First-principles data

Q: What does DFT (PBEsol) give for ZnY2Si in P4/mmm?
A: The enthalpy of formation is -0.52 eV per atom.

Q: What does PBEsol+DMFT give for manganese ditelluride (MnTe2) in P6_3mc (in the unit cell of TiTe2)?
A: The theoretical energy band gap is 0.00 eV.

Task: estimate the PET-OMat-S (machine-learned potential) result for GeSi7C2 in Imm2.
Answer: cell volume per atom 15.9 Å³ per atom

Q: What does HSE06 hybrid DFT give for ScZnAlSn in Pmmm?
A: The polycrystalline shear wave velocity is 2.729 km/s and the elastic Debye temperature θD is 339.6 K.

Task: estimate the vdW-DF2 result for PtFeTa3 in Cmme.
Answer: N(E) within ~0.4 eV of EF 0.886 states/eV per atom, spin polarization near EF -8.56 % and maximum spin magnetic moment on a single atom 1.998 Bohr magnetons

Q: What does HISS give for Ir2Co3PtAl2 in Pmmm (+1% biaxial strain in the (001) plane)?
A: The magnetization M is 0.88 Bohr magnetons per atom.

Task: estimate the HSE06 hybrid DFT result for Cd3Zn5S4Se4 in P3m1.
Answer: cell volume per atom 23.6 Å³ per atom

Q: What does optB88-vdW give for In5Ti4Sc in P4/mmm?
A: The magnetization M is 0.00 Bohr magnetons per atom.

Q: What does EAM (force field) give for Co2Pd3Fe in Pmm2 (-1.5% uniaxial strain along [001], other dimensions held)?
A: The strain energy Es is 2.663 meV/atom and the σ (uniaxial, tension positive) is -4.386 GPa.

Q: What does DFT (PBEsol) give for Ruddlesden-Popper barium orthostannate in I4/mmm (P = 3 GPa)?
A: The optical absorption threshold at 10 per micron is 4.218 eV, the power reflection coefficient at 589 nm is 14.13 %, the real part of the complex refractive index at 589 nm is 2.205, the extinction coefficient at 589 nm is 0.000, the real part of the complex refractive index at 193 nm is 2.376 and the extinction coefficient at 193 nm is 1.007.

Q: What does LAK give for BiSn3Rh6Sr in P-6m2?
A: The N(E) within ~0.4 eV of EF is 0.436 states/eV per atom.

Task: estimate the r2SCAN meta-GGA result for Sn6Ni3CoY in Cm.
Answer: cell volume per atom 19.2 Å³ per atom

Q: What does rev-vdW-DF2 give for HgCd5S5Te in P3m1 (remark: doubtful: it includes the strain energy of another functional's geometry)?
A: The enthalpy of formation is -0.53 eV per atom.

Task: estimate the DFT-LDA result for AuCo3Hf4 in Pm (remark: doubtful: it includes the strain energy of another functional's geometry).
Answer: enthalpy of formation -0.46 eV per atom

In the lab, unstrained Si (Ia-3) shows a volume of 18.26 Å³/atom (diffraction).
Task: estimate the r2SCAN meta-GGA result for silicon (Si) in Ia-3 (uniaxial strain ε = -3% along [110]).
Answer: cell volume per atom 18.0 Å³ per atom

Q: What does SCAN give for LuGaO3 in R3m?
A: The enthalpy of formation is -2.54 eV per atom.